First-principles data

Task: estimate the DFT-LDA result for moncheite (platinum ditelluride) ((0001) in-plane biaxial strain of -1%) (remark: doubtful: it relaxed to a cell whose proportions differ from the given one's by over 8%).
Answer: cell volume per atom 24 Å^3/atom
Experiment gives unstrained PtTe2 (P-3m1) a volume of 24.43 Å³/atom (diffraction).

Q: What does GGA-PBEsol give for tetragonal Dy2CuO4 [No. 139]?
A: The DOS within ~0.2 eV of EF is 2.187 states/eV per atom, the DOS spin polarization near EF is -96.33 % and the maximum spin magnetic moment on a single atom is 4.870 Bohr magnetons.

Task: estimate the GGA-PBEsol result for cubic MnHg3Se4 [No. 215] ((111) in-plane biaxial strain of +0.5%).
Answer: half-trace of the in-plane stress tensor (compression negative) 0.402 GPa

Q: What does HSE06+D3(BJ) give for triclinic C20H16Cl4Cu4P4 [No. 2]?
A: The bulk modulus B0 is 12 GPa.